First-principles data

PBE0@PBE run on Ga4P3As (Amm2), at 1.5 GPa finished: computed band gap = 2.74 eV [measured: GaP0.75As0.25 (alloy, F-43m): band gap = 2.12 eV (300 K, indirect, single-crystal epitaxial film, optical measurement)]
PBEsol run on cubic MoCsF3 (Pm-3m) finished: volume per atom = 15.7 A^3/atom
PBEsol run on monoclinic BaPI (Cc), (100)-plane biaxial strain: +2.4%, cell clamped out of plane finished: mean NN distance = 2.869 angstrom, shortest Ba nearest-neighbour distance = 3.361 angstrom, first-shell Ba bond distance (max.) = 3.526 angstrom
PBEsol run on V5B2Si (I4/mcm), +3% uniaxial strain along [110], other dimensions held finished: density of states N(E) averaged over approximately EF ± 0.4 eV = 0.502 states/eV per atom, E_strain = 13.56 meV atom⁻¹, σ (uniaxial, tension positive) = 12.93 GPa
PBEsol run on B2 InPd, at 3 GPa finished: volume per atom = 16.8 A^3/atom
LDA run on tetragonal AlNaSi (P4/nmm), (001)-plane biaxial strain: +2.25%, cell clamped out of plane (remark: without LO-TO splitting) finished: highest optical phonon frequency at Γ = 387 1/cm
PBEsol run on tetragonal TaAs (tantalum arsenide) (I41md), under biaxial strain of -1% in the (001) plane finished: volume per atom = 16.9 A^3/atom
PBE run on CaMn2Se3 (P-3m1) (remark: not the ground state) finished: density of states N(E) averaged over approximately EF ± 0.2 eV = 0.225 states/eV per atom, spin polarization ratio near the Fermi energy = 21.35 %, maximum local spin moment = 4.244 μB
MACE-MPA-0 (machine-learned potential) run on InGa2Al2Sb5 (Imm2), +2% biaxial strain in the (100) plane finished: E_strain = 7.301 meV atom⁻¹, mean biaxial stress (tension positive) = 1.846 GPa
MACE-MPA-0 (machine-learned potential) run on monoclinic ordered Bi2Se0.5S0.5 (Pc) (remark: doubtful: it relaxed to a cell whose proportions differ from the given one's by over 8%) finished: E_form = -0.08 eV per atom
MACE-MPA-0 (machine-learned potential) run on stannite-type copper zinc silicon sulfide finished: bulk modulus B = 78 GPa
PBE run on trigonal LuYLa2O6 (P3m1) (remark: doubtful: it includes the strain energy of another functional's geometry) finished: E_form = -3.38 eV per atom
r2SCAN run on δ-titanium hydride (Fm-3m), under uniaxial strain of -2.4% in the [111] direction finished: a-axis length = 4.414 angstrom, theoretical density = 3.856 g cm⁻³, mean NN distance = 1.889 angstrom, shortest Ti nearest-neighbour distance = 1.889 angstrom, first-shell Ti bond distance (max.) = 1.919 angstrom, average lateral strain = 1.339 % [measured: unstrained TiH2 (CaF2 type, Fm-3m): a = 4.454 Å; unstrained TiH2 (fcc, Fm-3m): density = 3.752 g/cm³]
r2SCAN run on monoclinic Cr3WO8 (Pm) (remark: doubtful: it includes the strain energy of another functional's geometry) finished: E_form = -2.19 eV per atom
PET-OMAD-S (machine-learned potential) run on trigonal ordered In0.5Ga0.5N (P3m1), under biaxial strain of +1.5% in the (0001) plane finished: E_strain = 5.291 meV atom⁻¹, mean biaxial stress (tension positive) = 4.082 GPa
PBE+D3(BJ) run on monoclinic ordered InSbSe1.5Te1.5 (Cm), lattice parameters set to Bi2Sb2Se3Te3 values finished: mean NN distance = 2.859 angstrom, average nearest-neighbor distance at the 6-coordinate In site = 2.973 angstrom
PBEsol run on cubic Al4PbMgO8 (F-43m), lattice parameters set to MgCdAl4O8 values finished: bulk modulus B = 220 GPa
MACE-MPA-0 (machine-learned potential) run on CsPbBrCl2 (P4/mmm), -3% biaxial strain in the (100) plane finished: E_strain = 12.02 meV atom⁻¹, mean biaxial stress (tension positive) = -1.715 GPa
PBEsol run on rhombohedral Pb5C4Ge (R3m), at 1 GPa finished: a-axis length = 3.808 angstrom, unit-cell parameter c = 48.88 angstrom, theoretical density = 9.388 g cm⁻³, mean NN distance = 2.323 angstrom, shortest Pb nearest-neighbour distance = 2.254 angstrom, first-shell Pb bond distance (max.) = 2.324 angstrom
MACE-MPA-0+D3(BJ) (machine-learned potential) run on cubic CsO4Cl, uniaxial strain ∥ [110]: +1%, transverse dimensions constant finished: E_strain = 0.143 meV atom⁻¹, σ (uniaxial, tension positive) = 0.220 GPa
PBEsol run on trigonal K2Sb2Al2O7 (P-3m1) finished: average electronic part of the relative permittivity = 3.207, mean long-wavelength refractive index = 1.791, extraordinary minus ordinary refractive index = -0.120
Tersoff (force field) run on zinc-blende Si0.5Ge0.5, under biaxial strain of +3.6% in the (110) plane finished: lowest q = 0 optical phonon frequency ν_opt (minus sign if imaginary) = 404.2 1/cm
PBE run on ilmenite-type nickel titanate finished: a-axis length = 5.066 angstrom, unit-cell parameter c = 13.82 angstrom, theoretical density = 5.013 g cm⁻³, mean NN distance = 1.918 angstrom [measured: a = 5.03, c = 13.784 Å (295 K, powder X-ray diffraction), density = 5.08 g/cm³]
PBE+D3(BJ) run on trigonal selenium (P3221) finished: average electron effective mass = 0.10 m_e